Computed values

| Compound | Space group | System | Functional | Remark | Result | experiment |
|---|---|---|---|---|---|---|
| Rb2MnF6 | P63mc | spins ferromagnetic | LDA+U | - | magnetic moment 0.33 μB/atom | - |
| molybdenum diphosphide (MoP<sub>2</sub>) | C2/m | - | SevenNet-l3i5 (machine-learned potential) | - | shear modulus (Hill average) 60.95 GPa; Young's modulus (Hill average) 163.4 GPa; Poisson's ratio (Hill average) 0.340; longitudinal speed of sound in a polycrystal 6.544 km/s; transverse speed of sound in a polycrystal 3.220 km/s; elastic Debye temperature 437.8 K | - |
| TaRh | Pmma | - | r²SCAN | - | bulk modulus 255 GPa | - |
| CrTiZr<sub>2</sub>S<sub>8</sub> | P-3m1 | on the lattice of Zr2TiTaS8 | rev-vdW-DF2 | - | mean distance to the nearest neighbour 2.481 Å; mean distance from the Cr site to its 6 nearest neighbours 2.389 Å | - |
| Ni<sub>3</sub>Pt<sub>3</sub>Ti<sub>2</sub> | Pmmm | -0.5% uniaxial strain along [010] | r²SCAN | - | calculated band gap 0.00 eV | - |
| platinum ditelluride (PtTe<sub>2</sub>) | P-3m1 | +1% biaxial strain in the (0001) plane | revTPSS | - | density of states within about 0.2 eV of the Fermi level 0.420 states/eV per atom; energy relative to the unstrained cell 2.353 meV/atom; mean in-plane stress, positive in tension 1.505 GPa | - |
| cadmium carbodiimide (CdCN<sub>2</sub>) | R-3m | - | vdW-DF3-opt1 | - | volume 13.2 Å³/atom | volume 13.10 Å³/atom (diffraction) |
| GaNi<sub>2</sub>Fe | Fm-3m | spins tetrahedral | optB86b-vdW | - | magnetic moment 0.00 μB/atom | GaNi2Fe (orthorhombic martensite): saturation moment per atom 0.792 μB (5 K) |
| Cd<sub>3</sub>Mg<sub>3</sub>S<sub>4</sub>Se<sub>2</sub> | P3m1 | - | r²SCAN | - | lowest optical phonon at the zone centre (negative if imaginary) 26.66 cm⁻¹ | - |
| calcium nickel nitride (CaNiN) | P4<sub>2</sub>/mmc | - | PBEsol+DMFT | - | largest lasting moment of a d shell in the paramagnet 0.186 μB; largest instantaneous moment of a d shell 1.030 μB; mass enhancement of the quasiparticles 1.542 | - |
| InZnGeAs<sub>3</sub> | Cm | -3% biaxial strain in the (001) plane | HSE06 | doubtful | calculated smallest direct gap 0.404 eV | - |
| Ni<sub>3</sub>CoMo<sub>4</sub>Si<sub>4</sub> | Pm | - | mBEEF | doubtful: it includes the strain energy of another functional's geometry | formation energy -0.43 eV/atom | - |
| In7GaN5Sb3 | R3m | - | GGA-PBEsol | - | formation energy 0.15 eV/atom | - |
| tetragonal yttrium orthoniobate | I4<sub>1</sub>/a | +2% biaxial strain in the (001) plane | LDA | doubtful | hole mass (harmonic mean over directions) 1.645 m_e | - |
| Ru3CoNiGa5 | P4mm | at 8 GPa | MACE-MPA-0 (machine-learned potential) | - | volume 12.8 Å³/atom | - |
| AlPtCoMn | F-43m | +1% biaxial strain in the (110) plane | GGA-PBEsol | - | density 10.67 g/cm³; mean distance to the nearest neighbour 2.552 Å; shortest distance from Al to its first shell of neighbours 2.550 Å; longest distance from Al to its first shell of neighbours 2.590 Å; strain normal to the (110) plane -0.773 % | - |